Calculations on the (11-20) Al2O3 surface (R3m) (film thickness 9.0 Å) with DFT (LDA) yield a calculated bandgap energy of 3.36 eV. As measured, bulk Al2O3 (sapphire, R-3c) has a band gap of 9.0 eV (300 K).
Calculations on the (10-10) 6H-SZn surface (P63mc) (film thickness 7.7 Å) with HSE06@PBE yield a calculated bandgap energy of 2.06 eV. Experimentally, bulk SZn (6H, P63mc) has a band gap of 3.84 eV.
Calculations on CuKNb2O6 (R32) with DFT (PBE) yield a calculated bandgap energy of 0.30 eV.
Calculations on a sheet of WTe2 (R3m) (3 layers) with PBE0@PBE yield a calculated bandgap energy of 2.04 eV. When WTe2 (1T' monolayer, Pmn21) is measured, the band gap is 0.06 eV (monolayer, film, ARPES).
With PBE0@PBE, we obtain for the (010) surface of GaAl2P3 (Imm2) (17.5 Å film) a calculated bandgap energy of 2.51 eV.
With DFT (PBE), we obtain for AlCdInO4 (R3m) a calculated bandgap energy of 0.93 eV.
Calculations on the (110) diamond cubic Si surface (5.8-Å-thick slab passivated with hydrogen) with DFT (PBEsol) yield a calculated bandgap energy of 1.39 eV. Experimentally, bulk Si (cubic, Fd-3m) has a band gap of 1.11 eV.
With PBE0@PBE, we obtain for a 2D sheet of Bi4GeSnTe8 (C2/m) (1-layer-thick film) a calculated bandgap energy of 1.61 eV.
Calculations on a sheet of In2SeS (R3m) (2 layers) with r²SCAN+rVV10 yield a calculated bandgap energy of 1.60 eV.
With PBE+U, we obtain for the (010) alpha-O5V2 surface (film thickness 11.5 Å) a calculated bandgap energy of 1.51 eV. As measured, bulk O5V2 (orthorhombic layered (Pmmn)) has an optical gap of 2.38 eV (optical reflectance).
Calculations on the (001) surface of WMo2Si6 (C222) (6.6 Å film) with MS2 yield a calculated bandgap energy of 0.00 eV.
With hybrid DFT (HSE06), we obtain for a 2D sheet of Sb2SeTe2 (R3m) (3-layer-thick film) (remark: doubtful) a calculated bandgap energy of 0.18 eV. Experiment gives bulk Sb2SeTe2 (alloy, R-3m) a band gap of 0.24 eV (300 K, infrared transmission).
With DFT (PBE), we obtain for InGaZnO4 (Cm) a calculated bandgap energy of 1.25 eV. In the lab, InGaZnO4 (R-3m) shows a band gap of 3.27 eV (powder, optical gap).
With DFT (LDA), we obtain for GeO4Ti (Immm) a calculated bandgap energy of 3.02 eV.
Calculations on the (110) CNZr2 surface (P4/mmm) (film thickness 6.9 Å) with DFT (PBEsol) yield a calculated bandgap energy of 0.00 eV.
Calculations on ordered W0.5Mo0.5Se2 (C2/m) with vdW-DF-C09 yield a calculated bandgap energy of 0.98 eV. When W0.5Mo0.5Se2 (monolayer, P63/mmc) is measured, the optical gap is 1.65 eV (monolayer, 12 K, photoluminescence).
With WC, we obtain for O5Ta2 (Cmmm) a calculated bandgap energy of 1.91 eV. In the lab, O5Ta2 (phase not stated) shows a band gap of 3.9 eV.
With hybrid DFT (HSE06), we obtain for the (0001) surface of hexagonal WSi2 (P6222) (13.3 Å film) a calculated bandgap energy of 0.00 eV. Experimentally, WSi2 (hexagonal, P6222) has a band gap of 0.4 eV (film, thermal gap from intrinsic region above 800 K, metastable phase, sheet resistivity vs temperature).
With WC, we obtain for ordered CdSe0.75S0.25 (Pm-3m) a calculated bandgap energy of 0.00 eV.
With vdW-DF-cx, we obtain for TaW (Cmmm) a calculated bandgap energy of 0.00 eV.
With DFT (PBEsol), we obtain for the (100) Ga2LiNaTe4 surface (I-4) (film thickness 6.8 Å) a calculated bandgap energy of 1.36 eV.
Calculations on BiNaS2 (R-3m) with hybrid DFT (HSE06) yield a calculated bandgap energy of 2.16 eV. In the lab, BiNaS2 (alloy, Fm-3m) shows a band gap of 1.4 eV (nanostructure, optical absorption).
With WC, we obtain for C3Hf2NZr2 (I4/mmm) a calculated bandgap energy of 0.00 eV.
Calculations on cubic AlAs with DFT (PBE) yield a calculated bandgap energy of 1.50 eV. Experimentally, it has a band gap of 2.16 eV (cubic, indirect).
With HSE06@PBE, we obtain for BGaP2 (R3m) a calculated bandgap energy of 1.07 eV.
With DFT (PBE), we obtain for the (010) Sn3Te2 surface (P21/m) (film thickness 8.1 Å) a calculated bandgap energy of 0.00 eV.
Calculations on ferroelectric LiO3Ta with PBE0@PBE yield a calculated bandgap energy of 6.34 eV. Experimentally, LiO3Ta (R3c) has a band gap of 4.64 eV (optical absorption edge).
With DFT (PBEsol), we obtain for the (001) surface of bcc Fe (Im-3m) (11.2 Å film) a calculated bandgap energy of 0.00 eV. In the lab, bulk Fe (Im-3m) shows a band gap of 0 eV (a metal, no gap).
With HSE06@PBE, we obtain for the (11-20) AsClInLi surface (R3m) (film thickness 6.3 Å) a calculated bandgap energy of 1.78 eV.
Calculations on the (001) CaO4Se surface (I41/a) (film thickness 8.7 Å) with HSE06@PBE yield a calculated bandgap energy of 5.57 eV.
Calculations on the (100) Cl4MgNa2 surface (Pbam) (film thickness 10.3 Å) with HSE06@PBE yield a calculated bandgap energy of 5.17 eV.
With DFT (PBEsol), we obtain for a film with its surfaces parallel to the (100) planes of PbSnTe4Tl2 (film thickness ca. 7 Å, {0001} surface in the underlying hexagonal setting, In substitution at the outermost Tl positions) a calculated bandgap energy of 0.00 eV.